Computed values

| Compound | Space group | Method | Remark | Result | measured |
|---|---|---|---|---|---|
| W2Ag | Fmmm | EAM (force field) | - | arithmetic mean of the Voigt and Reuss shear moduli 82.64 GPa; VRH-averaged elastic modulus E 218.2 GPa; ν (Hill average) 0.320; polycrystalline longitudinal sound velocity 4.472 km s⁻¹; transverse elastic wave velocity in the polycrystal 2.299 km s⁻¹; Debye temperature derived from elastic moduli 299.1 K | - |
| zinc blende Sn0.5Ge0.5 | - | RPBE | - | arithmetic mean of the Voigt and Reuss shear moduli 28.23 GPa; VRH-averaged elastic modulus E 69.11 GPa; elastic tensor component C11 69.32 GPa; elastic tensor component C12 27.95 GPa; elastic tensor component C44 34.77 GPa | - |
| WTaAl4 | Imma | MACE-MPA-0 (machine-learned potential) | - | arithmetic mean of the Voigt and Reuss shear moduli 53.14 GPa; VRH-averaged elastic modulus E 143.4 GPa; ν (Hill average) 0.350; polycrystalline longitudinal sound velocity 5.216 km s⁻¹; transverse elastic wave velocity in the polycrystal 2.508 km s⁻¹; Debye temperature derived from elastic moduli 336.8 K | - |
| Sr2ZrNbO6 | P4/mmm | SevenNet-l3i5 (machine-learned potential) | - | arithmetic mean of the Voigt and Reuss shear moduli 66.83 GPa; VRH-averaged elastic modulus E 175.9 GPa; elastic tensor component C11 244.7 GPa; elastic tensor component C12 150.4 GPa; elastic tensor component C13 83.42 GPa; elastic tensor component C33 311.9 GPa | - |
| c-boron monoarsenide | - | r²SCAN | - | arithmetic mean of the Voigt and Reuss shear moduli 137.4 GPa; VRH-averaged elastic modulus E 312.4 GPa; elastic tensor component C11 291.7 GPa; elastic tensor component C12 68.85 GPa; elastic tensor component C44 158.2 GPa | shear modulus = 128 GPa (zinc blende, single crystal, from measured elastic constants), Young's modulus = 388 GPa (cubic, single crystal), C11 = 285 GPa (cubic, single crystal, 298 K), C12 = 79.5 GPa (cubic, single crystal, 298 K), C44 = 149 GPa (zinc blende, single crystal, 300 K, picosecond ultrasonics with literature bulk modulus) |
| ScTaO4 | I-4m2 | MACE-MPA-0 (machine-learned potential) | - | arithmetic mean of the Voigt and Reuss shear moduli 55.54 GPa; VRH-averaged elastic modulus E 149.8 GPa; elastic tensor component C11 337.3 GPa; elastic tensor component C12 104.0 GPa; elastic tensor component C13 116.4 GPa; elastic tensor component C33 189.4 GPa | - |
| In3Ga4Sb7 | R3m | PET-OMAD-S (machine-learned potential) | - | arithmetic mean of the Voigt and Reuss shear moduli 22.38 GPa; VRH-averaged elastic modulus E 57.36 GPa; elastic tensor component C11 77.01 GPa; elastic tensor component C12 27.83 GPa; elastic tensor component C13 24.60 GPa; elastic tensor component C33 85.84 GPa | - |
| Ga2MoO6 | P42/mnm | CHGNet 0.3.0 (machine-learned potential) | - | arithmetic mean of the Voigt and Reuss shear moduli 64.34 GPa; VRH-averaged elastic modulus E 168.3 GPa; elastic tensor component C11 184.2 GPa; elastic tensor component C12 118.6 GPa; elastic tensor component C13 105.2 GPa; elastic tensor component C33 315.5 GPa | - |
| HfSiC2 | Cm | SevenNet-0 (machine-learned potential) | - | arithmetic mean of the Voigt and Reuss shear moduli 56.35 GPa; VRH-averaged elastic modulus E 153.4 GPa; ν (Hill average) 0.361; polycrystalline longitudinal sound velocity 5.925 km s⁻¹; transverse elastic wave velocity in the polycrystal 2.760 km s⁻¹; Debye temperature derived from elastic moduli 394.1 K | - |
| ordered In0.75Ga0.25H3 | R-3m | SevenNet-0 (machine-learned potential) | - | arithmetic mean of the Voigt and Reuss shear moduli 14.92 GPa; VRH-averaged elastic modulus E 36.15 GPa; elastic tensor component C11 40.77 GPa; elastic tensor component C12 10.49 GPa; elastic tensor component C13 8.78 GPa; elastic tensor component C33 50.74 GPa | - |
| In2GaAlSb4 | Pmm2 | MACE-MPA-0 (machine-learned potential) | - | arithmetic mean of the Voigt and Reuss shear moduli 20.71 GPa; VRH-averaged elastic modulus E 53.96 GPa | - |
| CsY2CAs | P4mm | GGA-PBE | - | arithmetic mean of the Voigt and Reuss shear moduli 10.89 GPa; VRH-averaged elastic modulus E 28.54 GPa; elastic tensor component C11 58.43 GPa; elastic tensor component C12 41.44 GPa; elastic tensor component C13 8.35 GPa | - |
| HO | P41212 | r2SCAN+D3(BJ) | - | arithmetic mean of the Voigt and Reuss shear moduli 19.06 GPa; VRH-averaged elastic modulus E 46.33 GPa; elastic tensor component C11 70.04 GPa; elastic tensor component C12 16.51 GPa; elastic tensor component C13 12.82 GPa | - |
| In4NPAs2 | R3m | PET-OMat-S (machine-learned potential) | - | arithmetic mean of the Voigt and Reuss shear moduli 26.41 GPa; VRH-averaged elastic modulus E 68.80 GPa; elastic tensor component C11 92.90 GPa; elastic tensor component C12 39.32 GPa; elastic tensor component C13 35.15 GPa; elastic tensor component C33 119.4 GPa | - |
| RhNiAl2 | P4/mmm | MACE-MPA-0 (machine-learned potential) | - | arithmetic mean of the Voigt and Reuss shear moduli 86.68 GPa; VRH-averaged elastic modulus E 224.4 GPa; elastic tensor component C11 263.9 GPa; elastic tensor component C12 142.8 GPa; elastic tensor component C13 140.1 GPa; elastic tensor component C33 265.1 GPa | - |
| BiPTe2 | P3m1 | PBE+D3(BJ) | doubtful | arithmetic mean of the Voigt and Reuss shear moduli 32.88 GPa; VRH-averaged elastic modulus E 80.87 GPa; elastic tensor component C11 96.68 GPa; elastic tensor component C12 22.39 GPa; elastic tensor component C13 35.29 GPa; elastic tensor component C33 70.72 GPa | - |